Computed values

DFT (r2SCAN) run on orthorhombic H5Pa2 (space group Ibam, no. 72) finished: interband contribution to ε_2 at 3 eV = 7.5, interband contribution to ε_2 at 5 eV = 9.1
r2SCAN+rVV10 run on rhombohedral NaSbSeTe (space group R3m, no. 160) finished: formation enthalpy = -0.6 eV/atom
r2SCAN+U run on triclinic Cr3O14P4 (space group P-1, no. 2) finished: electron m* at 12° relative to [111] = 3.1 m0, electron m* at 6° relative to [11−1] = 9.6 m0, electron m* at 28° relative to [1−10] = 28 m0
DFT (r2SCAN) run on orthorhombic CuSZr3 (space group Cmcm, no. 63) finished: width of the hyperbolic region = 0.00 eV, avg. Im ε_inter for λ from 800 to 2500 nm = 31
r2SCAN+U run on monoclinic AgBr6Na2Pu (space group P2_1/c, no. 14) finished: width of the fully spin-polarized energy window below the VBM = 0.37 eV, spin splitting between the conduction band edges = 1.57 eV
DFT (r2SCAN) run on HfTi2ZnN (space group P4/mmm) finished: Hf 5d partial density of states at the Fermi level per eV per Hf atom = 0.62, Ti 3d partial density of states at the Fermi level per eV per Ti atom = 0.89, Zn 3d partial density of states at the Fermi level per eV per Zn atom = 0.020, N 2p partial density of states at the Fermi level per eV per N atom = 0.035
DFT (r2SCAN) run on rhombohedral Nb4Sn2V (space group R-3m, no. 166) finished: DOS at the Fermi level (SOC included) = 0.54 per eV per atom
r2SCAN shifted to the HSE06 gap run on monoclinic Li3NpS6V2 (space group C2/m, no. 12) finished: b-axis refractive index at 589 nm = 1.96, refractive index approximately perpendicular to (001) at a wavelength of 589 nm = 2.55, refractive index at 589 nm in a direction 4° from the a axis = 3.09
r2SCAN+U run on monoclinic CuNb2O6 (space group C2/m, no. 12) finished: average volume per atom = 12 Å^3/atom [expt.: CuNb2O6 (Pbcn): volume 11.26 Å³/atom (diffraction)]
DFT (r2SCAN) run on cubic HfK2O6Te (space group Fm-3m, no. 225) finished: Pugh ratio (K/G) = 1.44, longitudinal sound velocity = 7.36 km/s, transverse sound velocity = 4.42 km/s, mean sound velocity v_m = 4.89 km/s, Debye temperature T_D = 622 K, minimum lattice contribution to the thermal conductivity = 1.6 W/m-K
DFT (r2SCAN) run on orthorhombic BaCuCmS3 (space group Cmcm, no. 63) finished: shortest Cu–S distance = 2.33 Å, shortest Cm–S bond length = 2.76 Å, shortest Ba–S distance = 3.15 Å
DFT (r2SCAN) run on tetragonal InNbPd6 (space group P4/mmm, no. 123) finished: spectral reflectance R(λ) at 450 nm = 64 %, spectral reflectance R(λ) at 550 nm = 68 %, spectral reflectance R(λ) at 633 nm = 62 %, spectral reflectance R(λ) at 650 nm = 61 %
r2SCAN+rVV10 run on rhombohedral NS3Te3Y8 (space group R-3m, no. 166) finished: Y 4d partial density of states at the Fermi level per eV per Y atom = 0.55, N 2p partial density of states at the Fermi level per eV per N atom = 0.022, Te 5s partial density of states at the Fermi level per eV per Te atom = 0.004, Te 5p partial density of states at the Fermi level per eV per Te atom = 0.046, S 3p partial density of states at the Fermi level per eV per S atom = 0.047
DFT (r2SCAN) run on orthorhombic GaLaMg (space group Pnma, no. 62) finished: wavelength of the reflectance dip = 650 nm, R at the reflectance dip = 55 %
DFT (r2SCAN) run on tetragonal ordered Mg0.75Zn0.25Zr3 (space group P4/mmm, no. 123) finished: (ρλ)_max (worst transport axis) = 25.4 ×10⁻¹⁶ Ω m²
r2SCAN+rVV10 run on orthorhombic ClH2HgN (space group Pmma, no. 51) finished: electron m* (∥ a) = 0.41 m0, electron effective mass m_e* along the c direction = 0.66 m0, electron effective mass along b = 0.75 m0
DFT (r2SCAN) run on tetragonal Au4InY2Zn3 (space group P-4m2, no. 115) finished: electronic density of states at the Fermi level N(E_F) = 0.47 per eV per atom
DFT (r2SCAN) run on tetragonal Ca5Ga3 (space group I4/mcm, no. 140) finished: net magnetic moment μ = 0.0 μB/atom
DFT (r2SCAN) run on orthorhombic HfIn3NiRh2Zr2 (space group Amm2, no. 38) finished: average Bader volume per Hf atom = 14.6 Å3, average Bader volume per Zr atom = 14.6 Å3, average Bader volume per Ni atom = 15.6 Å3, average Bader volume per Rh atom = 22.8 Å3, average Bader volume per In atom = 19.8 Å3
DFT (r2SCAN) run on Pt2InGa3 (space group Pmc21) finished: average Bader volume per Pt atom = 22.2 Å3, average Bader volume per In atom = 16.6 Å3, average Bader volume per Ga atom = 13.6 Å3
DFT (r2SCAN) run on hexagonal HfIn2Pt4Sc (space group P-6m2, no. 187) finished: DOS at the Fermi level (SOC included) = 0.56 per eV per atom
hybrid DFT (HSE06) run on orthorhombic BiO3Sc (space group Pnma, no. 62) finished: calculated lowest direct bandgap = 4.04 eV, calculated band gap with SOC = 3.52 eV, calculated direct gap E_g,dir with spin-orbit coupling included = 3.55 eV
DFT (r2SCAN) run on orthorhombic GaIr4Mn3 (space group Pmmm, no. 47) finished: modulus of elasticity in shear = 112 GPa, Young's modulus of elasticity = 289 GPa, Poisson's ratio ν = 0.29, density = 15 g/cm^3, modulus of hydrostatic compression = 234 GPa, A^U = 0.45
r2SCAN+rVV10 run on ferroelectric H8N2O4S finished: electric field gradient V_zz at S = -0.87 ×10²¹ V/m², S-site field-gradient asymmetry parameter = 0.60, magnitude of C_Q(S) = 1.46 MHz, highest nuclear quadrupole resonance frequency of sulfur = 0.775 MHz